First-principles data

crystal & space group & measured & method & remark & result \\
\hline
C14 YOs2 & - & electron–phonon coupling constant = 0.63 (hexagonal Laves C14, MgZn2-type, by McMillan's formula, heat capacity with McMillan inversion) & PBEsol & not checked against measurements; the phonons aren't converged; the lattice has imaginary phonons at 295 K in one or more functionals & λe-ph 1.16; transport electron-phonon coupling constant λtr along a 1.15; c-axis transport electron–phonon coupling constant 1.08; ω_log 11.3 meV \\
orthorhombic Ca2Pt2Cd & Immm, #71 & - & r2SCAN with spin–orbit coupling & not checked against measurements & λe-ph 0.240; transport electron-phonon coupling constant λtr along a 0.247; λtr (∥ b) 0.243; c-axis transport electron–phonon coupling constant 0.208; ω_log 11.0 meV \\